Ca12OsV7O32 (P1) | hybrid DFT (HSE06) | theoretical band gap Eg 2.29 eV
ZrV4O12 (C2, no. 5) | hybrid DFT (HSE06) | theoretical band gap Eg 4.17 eV
Zn2SiSe4 (I-4, no. 82) | evGW0 | theoretical band gap Eg 3.32 eV
ZrSnNb2(PO4)6 (R3, no. 146) | r2SCANh | theoretical band gap Eg 4.52 eV
cubic antiperovskite Ca3GeO | DFT (r2SCAN) | theoretical band gap Eg 0.24 eV; vs experimental value: Ca3GeO (Imma): band gap 0.8 eV (powder, diffuse reflectance)
ZrTaC (Pnma) | DFT (r2SCAN) | theoretical band gap Eg 0.00 eV
NiC8O2N6H12S2 (P21/c) | hybrid DFT (HSE06) | theoretical band gap Eg 5.27 eV
Ba7CaGa32O56 (C2) | hybrid DFT (HSE06) | theoretical band gap Eg 4.22 eV
Sc2GeTe4 (Fd-3m, no. 227) | DD-RSH-CAM with spin-orbit coupling | theoretical band gap Eg 0.75 eV
La3InO6 (R-3, no. 148) | hybrid DFT (HSE06) | theoretical band gap Eg 4.96 eV
Y2GaAs (Cmcm) | r2SCAN+rVV10 | theoretical band gap Eg 0.00 eV
Ca16TiSn15O48 (P-1, no. 2) | r2SCANh | theoretical band gap Eg 4.32 eV
Hg4SiSe6 (Cc, no. 9) | hybrid DFT (HSE06) | theoretical band gap Eg 0.73 eV
W23Rh48Pt (Pm, no. 6), spin-unpolarized | DFT (r2SCAN) | theoretical band gap Eg 0.00 eV
MgGa2SnN4 (Pmn21, no. 31) | hybrid DFT (HSE06) | theoretical band gap Eg 2.57 eV
Ba4VN4 (P-1) | hybrid DFT (HSE06) | theoretical band gap Eg 0.37 eV
Ag24SbO4(PO4)7 (I23, no. 197) | r2SCANh | theoretical band gap Eg 1.26 eV
fcc Ce, spin-unpolarized | DFT (r2SCAN) | theoretical band gap Eg 0.00 eV; vs experimental value: Ce (γ, cubic): band gap 0 eV (metallic, no gap)
Ca3Ga2P4 (C2/c, no. 15) | DD-RSH-CAM with spin-orbit coupling | theoretical band gap Eg 1.80 eV
NaGaP (C2/m, no. 12) | r2SCAN+rVV10 | theoretical band gap Eg 1.20 eV
WTeO6 (P21/c) | hybrid DFT (HSE06) | theoretical band gap Eg 3.41 eV
CaSn2O3 (Pcca, no. 54) | r2SCAN+rVV10 | theoretical band gap Eg 2.12 eV
ZnBeSi2N4 (Pc, no. 7) | evGW0 | theoretical band gap Eg 6.78 eV
Zn8Ge4Si4P15N (P1) | r2SCANh | theoretical band gap Eg 1.83 eV